[r²SCAN] cubic Mg2Cu [Fm-3m]: compression modulus = 49 GPa
[DSH] hexagonal indium(II) sulfide (InS) [P6_3/mmc]: calculated Eg^dir = 1.933 eV; vs observed: InS (orthorhombic, Pnnm): smallest direct gap = 2.58 eV (single crystal, 10 K, optical absorption)
[HSE06] orthorhombic MgZr4N5 [Immm], biaxially strained by -1.5% in the (001) plane: density of electronic states g(E) within roughly 0.2 eV on either side of the Fermi level = 0.198 states/eV per atom, E_strain = 9.221 meV/atom, average in-plane normal stress (+ tensile, − compressive) = -8.591 GPa
[PBEsol+DMFT] orthorhombic molybdenum diphosphide (MoP2) [Cmc2_1], under uniaxial strain of -1.5% in the [100] direction: largest lasting magnetic moment of any d shell in the paramagnetic regime = 0.000 Bohr magnetons, maximum instantaneous local moment of a d shell = 1.702 Bohr magnetons, quasiparticle mass renormalization = 1.080
[GGA-PBEsol] trigonal Mg2CdZnO4 [P3m1] (remark: doubtful): average ε∞ = 4.459, static refractive index n(0) averaged over directions = 2.112
[r²SCAN] pyrochlore Lu2V2O7 [Fd-3m] (remark: doubtful: the average over energy may be far from the value at the Fermi level itself, and can even change the other way): density of electronic states g(E) within roughly 0.4 eV on either side of the Fermi level = 0.226 states/eV per atom
[Stillinger-Weber (force field)] zinc-blende mercury(II) telluride, biaxially strained by -2% in the (110) plane: E_strain = 5.384 meV/atom, average in-plane normal stress (+ tensile, − compressive) = -1.284 GPa
[TM] orthorhombic lithium cyanide (LiCN) [Pnma], +2.4% [001]/[010] shear strain (remark: doubtful): harmonic mean of the directional hole effective masses = 5.184 m_e
[HSE06] orthorhombic AgSbO [Pnma] (remark: doubtful: it includes the strain energy of another functional's geometry): formation enthalpy = -0.28 eV per atom
[LDA] rhombohedral SiCl3 [R-3], P = 1 GPa: volume per atom = 23.9 Å³/atom
[r²SCAN] orthorhombic FeCdSi5 [Ama2]: volume per atom = 15.6 Å³/atom
[r2SCAN+D3(BJ)] triclinic C10H10Cl2CdN6O2 [P-1] (remark: doubtful): harmonic mean of the directional hole effective masses = 2.293 m_e
[SevenNet-l3i5 (machine-learned potential)] orthorhombic TiNb2Mo9 [Immm]: volume per atom = 16.2 Å³/atom
[BEEF-vdW] hexagonal caesium manganese bromide (CsMnBr3) [P6_3/mmc], biaxially strained by +2% in the (0001) plane (remark: not the ground state; doubtful): harmonic mean of the directional hole effective masses = 1.602 m_e
[evGW0@PBEsol] Rb2CuAuCl2Br4 [I4/mmm], at 1 GPa: calculated band gap Eg = 0.90 eV
[HSE06] orthorhombic Cs2GeClBr3 [Immm], biaxially strained by -2% in the (001) plane: volume per atom = 37.2 Å³/atom